formula	space group	case	experimental value	theory	computed E_gap [eV]
AgSn₂	P6/mmm	-	-	RPBE+D3	0.00
GeSiO₄	C2	at p = 12 GPa	-	HSE06@PBE	6.15
cadmium metaarsenate	P3̄1m	(0001) plane strained biaxially by +1.5%	-	HSE06@PBE	3.64
Cs3AlO3	P21/c	-	-	HSE06@PBE	4.18
TiNbO₄	I4̄m2	-	-	DFT-HSE06	0.00
ScHfN2F	P-6m2	-	-	DFT-PBE	0.00
CrCo₃	R3̄m	-	-	vdW-DF	0.00
W₂MoGe₃Si₃	I4mm	-	-	optB88-vdW	0.00
WTaAg₂	Imm2	at p = 6 GPa	-	DFT-PBE	0.00
InGaN2	Pmn21	+2% uniaxial strain along [010], other dimensions held	In0.5Ga0.5N (alloy, wurtzite, P63mc): band gap = 1.75 eV (film, 295 K, optical absorption)	PW91	0.22
magnesium metagermanate	R32	at p = 4 GPa	MgGeO3 (Pbca) at ambient pressure: optical gap = 5.68 eV (polycrystal, 295 K, diffuse reflectance)	DFT-PBE	2.94
MgZnO₂	C2/m	uniaxial strain ε = +2% along [010]	Mg0.5Zn0.5O (alloy): band gap = 4.5 eV (film, metastable solid solution)	PBE0	4.48
WMo₆	R3̄	(0001) plane strained biaxially by -3%, remaining dimensions unchanged	-	DFT-PBEsol	0.00
19H-carborundum	P3m1	(101̄0) plane strained biaxially by +1%, remaining dimensions unchanged	unstrained SiC (3C): band gap = 2.3 eV (indirect; same value listed for 0 K and room temperature)	DFT-PBEsol	1.75
Ag2PdSn	Pm	-	-	DFT-PBEsol	0.00
W₂IrPt	Pmm2	uniaxial strain ε = +3% along [010]	-	DFT-PBEsol	0.00
stishovite (silicon(IV) oxide)	-	at p = 8 GPa	SiO2 (P42/mnm) at ambient pressure: optical gap = 8.75 eV (single crystal, 290 K, optical absorption threshold)	DFT-r2SCAN	6.67
CrTaS₄	P6̄m2	(0001) plane strained biaxially by +4.5%	-	DFT-PBE	0.00
yttrium orthoniobate	P2/c	(010) plane strained biaxially by +1.5%	unstrained YNbO4 (C2/c): optical gap = 4.3 eV (luminescence excitation spectrum)	HSE06@PBE	5.34
Mo5Si3	P63/mcm	-2% uniaxial strain along [0001]	unstrained Mo5Si3 (I4/mcm): band gap = 0 eV (metallic, no gap)	DFT-r2SCAN	0.00
Ba₂LaSbO₆	Fm3̄m	-	-	PBE0	6.18
YGa₂AlAs₄	Pm	-	-	DFT-PBE	0.25
YGaAl2O6	R32	-	-	HSE06@PBE	4.20
Ti2P4Te	P-6m2	on the lattice of Ti2P4Se	-	PW91	0.00